DFT results

PET-MAD-S 1.6 (machine-learned potential) gives WVC2 (Pmm2, orthorhombic) a shear modulus (VRH average) of 228.1 GPa, a modulus of elasticity (Hill average) of 536.1 GPa, a νH of 0.175, a longitudinal sound speed in the polycrystalline material of 7.290 km s⁻¹, a polycrystalline shear wave velocity of 4.575 km s⁻¹ and a θD from the mean sound velocity of 699.5 K. PET-OMAD-S (machine-learned potential) predicts that pyrite-type gold diantimonide (under an applied pressure of 8 GPa) has a shear modulus (VRH average) of 28.16 GPa, a modulus of elasticity (Hill average) of 78.46 GPa, a C11 of 168.2 GPa, a C12 of 99.69 GPa, a C44 of 24.68 GPa and a νH of 0.393. PET-MAD-S 1.6 (machine-learned potential) gives Ca3PCl3 (Pm-3m, cubic) a shear modulus (VRH average) of 29.43 GPa, a modulus of elasticity (Hill average) of 71.40 GPa, a C11 of 98.17 GPa, a C12 of 13.08 GPa, a C44 of 22.92 GPa and a νH of 0.213. GGA-PBEsol gives Zn2STe (R3m, rhombohedral) ((0001) in-plane biaxial strain of +2.25%) a shear modulus (VRH average) of 26.66 GPa, a modulus of elasticity (Hill average) of 68.40 GPa, a C11 of 90.57 GPa, a C12 of 31.63 GPa and a C13 of 31.12 GPa. GGA-PBE predicts that rock-salt CsCl (Fm-3m) has a shear modulus (VRH average) of 6.14 GPa, a modulus of elasticity (Hill average) of 15.78 GPa, a C11 of 26.96 GPa, a C12 of 4.94 GPa and a C44 of 4.06 GPa. Measurements on CsCl (CsCl type, Pm-3m) find a shear modulus of 10.14 GPa (286 K, Hill average from single-crystal constants, ultrasonic pulse). Measurements on CsCl (cubic, Pm-3m) find a Young's modulus of 25 GPa (polycrystal, 293 K). PET-OMat-S (machine-learned potential) predicts that B2NP (Pmc2_1, orthorhombic) has a shear modulus (VRH average) of 212.2 GPa, a modulus of elasticity (Hill average) of 483.1 GPa, a νH of 0.138, a hardness (Vickers, empirical estimate) of 32.04 GPa, a longitudinal sound speed in the polycrystalline material of 12.61 km s⁻¹ and a polycrystalline shear wave velocity of 8.168 km s⁻¹. GGA-PBEsol predicts that AlBP2 (P3m1, trigonal) has a shear modulus (VRH average) of 72.02 GPa, a modulus of elasticity (Hill average) of 176.9 GPa, a C11 of 201.5 GPa, a C12 of 48.98 GPa and a C13 of 46.50 GPa. SevenNet-0 (machine-learned potential) predicts that dicobalt phosphide (Fm-3m, cubic) has a shear modulus (VRH average) of 55.86 GPa, a modulus of elasticity (Hill average) of 153.4 GPa, a C11 of 281.1 GPa, a C12 of 162.8 GPa, a C44 of 53.77 GPa and a νH of 0.373. GGA-PBEsol predicts that AlBN2 (R3m, rhombohedral) ((0001) in-plane biaxial strain of +1.5%) has a shear modulus (VRH average) of 131.4 GPa, a modulus of elasticity (Hill average) of 331.5 GPa, a C11 of 383.6 GPa, a C12 of 171.8 GPa and a C13 of 87.15 GPa. LDA predicts that Ba2ClF3 (Pn-3m) has a shear modulus (VRH average) of 6.41 GPa, a modulus of elasticity (Hill average) of 18.49 GPa, a highest Γ-point phonon frequency of the simulation cell of 277.2 cm⁻¹ and a νH of 0.443. PET-OMAD-S (machine-learned potential) gives SnSiO4 (I41md) a shear modulus (VRH average) of 97.14 GPa, a modulus of elasticity (Hill average) of 252.8 GPa, a highest Γ-point phonon frequency of the simulation cell of 852.2 cm⁻¹, a νH of 0.301, a longitudinal sound speed in the polycrystalline material of 7.657 km s⁻¹ and a polycrystalline shear wave velocity of 4.084 km s⁻¹. PET-OMAD-S (machine-learned potential) predicts that cubic boron monoarsenide has a shear modulus (VRH average) of 107.7 GPa, a modulus of elasticity (Hill average) of 254.7 GPa, a C11 of 243.3 GPa, a C12 of 78.91 GPa, a C44 of 129.1 GPa and a highest Γ-point phonon frequency of the simulation cell of 727.5 cm⁻¹. Measurements on it find a shear modulus of 128 GPa (zinc blende, single crystal, from measured elastic constants), a Young's modulus of 388 GPa (cubic, single crystal), a C11 of 285 GPa (zinc blende, single crystal, surface acoustic waves and picosecond ultrasonics), a C12 of 79.5 GPa (zinc blende, single crystal, from C11 and literature bulk modulus) and a C44 of 173 GPa (single crystal, 295 K, picosecond interferometry). GGA-PBEsol gives α-AlF3 (R-3c) a shear modulus (VRH average) of 62.50 GPa, a modulus of elasticity (Hill average) of 123.9 GPa, a C11 of 110.2 GPa, a C12 of -41.32 GPa, a C13 of 28.84 GPa and a C33 of 169.1 GPa. GGA-PBEsol gives rock-salt SrTe (Fm-3m) a shear modulus (VRH average) of 21.78 GPa, a modulus of elasticity (Hill average) of 54.30 GPa, a C11 of 86.28 GPa, a C12 of 10.37 GPa, a C44 of 14.76 GPa and a highest Γ-point phonon frequency of the simulation cell of 128.0 cm⁻¹. GGA-PBEsol gives CdZnS2 (R3m, rhombohedral) a shear modulus (VRH average) of 23.53 GPa, a modulus of elasticity (Hill average) of 63.31 GPa, a C11 of 102.2 GPa, a C12 of 49.27 GPa and a C13 of 47.10 GPa. GGA-PBEsol predicts that K4SeS (P4/mmm) has a shear modulus (VRH average) of 9.44 GPa, a modulus of elasticity (Hill average) of 24.37 GPa, a highest Γ-point phonon frequency of the simulation cell of 169.5 cm⁻¹, an energy of mixing ΔE_mix (reference states: K2S and K2Se, both in space group Fm-3m) of 3.068 meV per atom, a νH of 0.290 and a longitudinal sound speed in the polycrystalline material of 3.855 km s⁻¹. GGA-PBEsol predicts that Sc2GaN3 (P-3m1, trigonal) has a shear modulus (VRH average) of 118.2 GPa, a modulus of elasticity (Hill average) of 300.1 GPa, a C11 of 424.1 GPa, a C12 of 132.5 GPa and a C13 of 102.2 GPa. PET-OMAD-S (machine-learned potential) gives calcium magnesium nitride (P-3m1, trigonal) a shear modulus (VRH average) of 77.75 GPa, a modulus of elasticity (Hill average) of 188.5 GPa, a C11 of 225.5 GPa, a C12 of 69.19 GPa, a C13 of 58.19 GPa and a C33 of 170.2 GPa. PET-OMAD-S (machine-learned potential) gives CsCl-type RuGa a shear modulus (VRH average) of 89.58 GPa, a modulus of elasticity (Hill average) of 234.8 GPa, a C11 of 296.9 GPa, a C12 of 161.2 GPa, a C44 of 107.9 GPa and a νH of 0.310. PET-OMAD-S (machine-learned potential) gives α-lithium magnesium nitride (F-43m, cubic) a shear modulus (VRH average) of 81.61 GPa, a modulus of elasticity (Hill average) of 193.5 GPa, a C11 of 267.9 GPa, a C12 of 19.82 GPa, a C44 of 61.28 GPa and a νH of 0.185. GGA-PBE gives B1 lithium fluoride a shear modulus (VRH average) of 46.74 GPa, a modulus of elasticity (Hill average) of 113.9 GPa, a C11 of 109.9 GPa, a C12 of 46.13 GPa and a C44 of 60.38 GPa. Experiment gives it a shear modulus of 49 GPa, a Young's modulus of 110 GPa, a C11 of 119 GPa (NaCl type, single crystal), a C12 of 42 GPa (rock-salt, single crystal, 293 K) and a C44 of 62.8 GPa (single crystal, 300 K, adiabatic). GGA-PBE gives ZrSc3N4 (Pm-3m, cubic) a shear modulus (VRH average) of 166.5 GPa, a modulus of elasticity (Hill average) of 397.3 GPa, a highest Γ-point phonon frequency of the simulation cell of 519.0 cm⁻¹, an energy of mixing ΔE_mix (reference states: ZrN and ScN, both in space group Fm-3m) of -47.82 meV per atom, a νH of 0.193 and a longitudinal sound speed in the polycrystalline material of 9.311 km s⁻¹. GGA-PBEsol gives hexagonal lanthanum oxysulphide a shear modulus (VRH average) of 53.44 GPa, a modulus of elasticity (Hill average) of 137.6 GPa, a C11 of 174.6 GPa, a C12 of 81.89 GPa, a C13 of 73.16 GPa and a C33 of 166.3 GPa. MACE-MPA-0 (machine-learned potential) predicts that TiRhAl2 (P4/mmm, tetragonal) has a shear modulus (VRH average) of 54.96 GPa, a modulus of elasticity (Hill average) of 147.6 GPa, a C11 of 200.2 GPa, a C12 of 119.0 GPa, a C13 of 145.6 GPa and a C33 of 189.2 GPa. PET-OMAD-S (machine-learned potential) predicts that GaAlN2 (P4/mmm) has a shear modulus (VRH average) of 171.1 GPa, a modulus of elasticity (Hill average) of 410.9 GPa, a C11 of 509.5 GPa, a C12 of 18.85 GPa, a C13 of 159.1 GPa and a C33 of 367.5 GPa. PET-OMAD-S (machine-learned potential) predicts that rock-salt zirconium monophosphide has a shear modulus (VRH average) of 59.21 GPa, a modulus of elasticity (Hill average) of 155.5 GPa, a C11 of 332.3 GPa, a C12 of 41.66 GPa, a C44 of 29.12 GPa and a νH of 0.313. MACE-MPA-0 (machine-learned potential) predicts that AgAuSn2 (P-3m1, trigonal) has a shear modulus (VRH average) of 13.07 GPa, a modulus of elasticity (Hill average) of 36.41 GPa, a C11 of 70.69 GPa, a C12 of 57.05 GPa, a C13 of 38.64 GPa and a C33 of 99.22 GPa. PET-OMAD-S (machine-learned potential) gives TaVN (P4/nmm, tetragonal) a shear modulus (VRH average) of 153.9 GPa, a modulus of elasticity (Hill average) of 387.7 GPa, a C11 of 473.8 GPa, a C12 of 235.3 GPa, a C13 of 140.6 GPa and a C33 of 452.8 GPa. GGA-PBEsol predicts that GaBP2 (P-4m2, tetragonal) ((001) in-plane biaxial strain of -1%) has a shear modulus (VRH average) of 83.04 GPa, a modulus of elasticity (Hill average) of 203.7 GPa, a C11 of 243.4 GPa, a C12 of 41.16 GPa, a C13 of 77.33 GPa and a C33 of 241.2 GPa. PET-OMAD-S (machine-learned potential) gives Ti3AlB (Pm-3m, cubic) a shear modulus (VRH average) of 85.92 GPa, a modulus of elasticity (Hill average) of 211.2 GPa, a C11 of 293.5 GPa, a C12 of 48.09 GPa, a C44 of 67.46 GPa and a νH of 0.229. GGA-PBEsol predicts that YLuNi2Sb2 (P-4m2) has a shear modulus (VRH average) of 64.73 GPa, a modulus of elasticity (Hill average) of 161.0 GPa, a highest Γ-point phonon frequency of the simulation cell of 217.2 cm⁻¹, an energy of mixing ΔE_mix (reference states: LuNiSb and YNiSb, both in space group F-43m) of 2.166 meV per atom, a νH of 0.244 and a longitudinal sound speed in the polycrystalline material of 4.716 km s⁻¹. PET-OMAD-S (machine-learned potential) predicts that tetragonal platinous sulfide (under an applied pressure of 5 GPa) has a shear modulus (VRH average) of 22.96 GPa, a modulus of elasticity (Hill average) of 65.57 GPa, a C11 of 192.0 GPa, a C12 of 78.21 GPa, a C13 of 165.4 GPa and a C33 of 361.4 GPa.